Calculated properties

crystal, space group, expt., functional, B_0 [GPa]
FeAl2Te4, "R-3m, rhombohedral", -, r2SCAN+rVV10, 30
Ni4Cd2Ga3, "I4/mmm, tetragonal", -, r2SCAN, 128
CsAcO2, P4/nmm, -, r2SCAN+rVV10, 39
CuInTe2, "P212121, orthorhombic", CuInTe2 (I-42d): bulk modulus = 36 GPa, r2SCAN+rVV10, 31
LuTa4Re3Os2, R-3m, -, r2SCAN, 265
YAuS2, R-3m, -, r2SCAN, 61
HfZrPd2Au4, "P2/c, monoclinic", -, r2SCAN, 170
Mg8CdMo15O32, Cm, -, r2SCAN+U, 154
MgTa2O6, "P-31m, trigonal", "MgTa2O6 (P42/mnm): bulk modulus = 205.8 GPa (powder, high-pressure synchrotron X-ray diffraction)", r2SCAN, 138
AlTaO4, "Cmmm, orthorhombic", -, r2SCAN, 238
LiCd2AlTe4, I-4, -, r2SCAN, 35
HfZrO4, I41/a, -, r2SCAN, 194